1. Cs2NaInCl6 (Fm-3m): PBE0@PBE theoretical smallest direct gap 5.083 eV; vs measured: optical gap 4.9 eV (powder, UV-vis absorption)
2. In2Ga2SSe3 (P3m1), (0001)-plane biaxial strain: -2%: HSE theoretical smallest direct gap 1.800 eV
3. MgZnSSe (R3m): GGA-PBEsol theoretical smallest direct gap 1.866 eV
4. Ga2AlAs2Sb (Imm2): HSEsol theoretical smallest direct gap 1.174 eV